HSE06 predicts that I3Li2Rb (space group Pmn21) has a computed smallest direct band-gap energy Eg,dir of 4.65 eV.

HSE06 gives Cu3S2Tl (space group Pbcn) a computed smallest direct band-gap energy Eg,dir of 0.90 eV.

HSE06 predicts that ordered Sc0.5Al0.5N (space group Pmc21) has a computed smallest direct band-gap energy Eg,dir of 4.27 eV.

r²SCAN+U predicts that CaCrO7P2 (space group P21/c) has a computed smallest direct band-gap energy Eg,dir of 2.54 eV.

r²SCANh gives ilmenite-type O3SnTi a computed smallest direct band-gap energy Eg,dir of 2.54 eV, a computed Eg^SOC of 2.11 eV, a calculated density of 4.43 g/cc and an energy relative to the most stable decomposition products of 19 meV/atom. Experiment gives O3SnTi (R-3) a band gap of 1.82 eV (powder, diffuse reflectance).

HSE06 gives Al6(C3H8N6)F20·2H2O (space group P1) a computed smallest direct band-gap energy Eg,dir of 5.86 eV.

HSE06 gives In4S3 (space group P42/m) a computed smallest direct band-gap energy Eg,dir of 1.11 eV.

HSE06 gives AsMgNU (space group P4/nmm) a computed smallest direct band-gap energy Eg,dir of 0.61 eV.

r2SCAN predicts that F3N (space group P63mc) has a computed smallest direct band-gap energy Eg,dir of 7.49 eV.

HSE06 predicts that BaLaBiTe (space group P4/mmm) has a computed smallest direct band-gap energy Eg,dir of 0.31 eV.

HSE06 gives (SF3)(BF4) (space group R3) a computed smallest direct band-gap energy Eg,dir of 7.92 eV.

HSE06 predicts that Ag3Sr6Te14Tl (space group P63/mcm) has a computed smallest direct band-gap energy Eg,dir of 1.38 eV.

HSE06+D3 predicts that GeSe2 (space group I41/acd) has a computed smallest direct band-gap energy Eg,dir of 2.31 eV, a computed Eg^SOC of 2.17 eV, a calculated density of 4.93 g/cc and an energy relative to the most stable decomposition products of 6 meV/atom. In experiments on GeSe2 (P21/c), the band gap is 2.74 eV (at an unstated temperature). In experiments on GeSe2 (amorphous), the optical gap is 2.1 eV (298 K) and the density is 4.22 g/cm³.

HSE06 gives Cl2I2MgRb2 (space group I4/mmm) a computed smallest direct band-gap energy Eg,dir of 4.66 eV and a computed Eg^SOC of 4.32 eV.

r2SCAN predicts that CaN2Si (space group I-42d) has a computed smallest direct band-gap energy Eg,dir of 4.69 eV. Measurements on CaN2Si (orthorhombic, Pbca) find an optical gap of 4.16 eV (powder, diffuse reflection spectrum).

HSE06 gives La2O11Ti4 (space group R3c) a computed smallest direct band-gap energy Eg,dir of 4.39 eV and a computed Eg^SOC of 4.31 eV.